Calculated properties

Sr3In4O9 (R32); HSE06; calculated smallest valence-to-conduction band separation at the same k-point: 3.05 eV; calculated band gap in the presence of spin-orbit coupling: 3.03 eV
K2PdTe2 (Immm); HSE06; calculated Eg: 0.90 eV
CaLaCr2O6 (Pmn21); r2SCAN; formation enthalpy: -2.94 eV/atom
SrLaMnNbO6(011) surface (Pc); r2SCAN (remark: may be polar); surface energy: 1.19 J/m²
Mg2Ir5BeB2 (P4/mbm); r2SCAN; compression modulus: 239 GPa
TlAgTe (Pnma); r²SCAN+rVV10; atomic volume: 27.8 Å3/atom [experiment: volume 27.63 Å³/atom (diffraction)]
Pr5Si3 (I4/mcm); r2SCAN (remark: 4f moments left out); total magnetic moment per atom: 0.12 μB per atom
PrCuGe2 (Cmcm); r²SCAN+rVV10 (remark: 4f levels left out); calculated Eg: 0.00 eV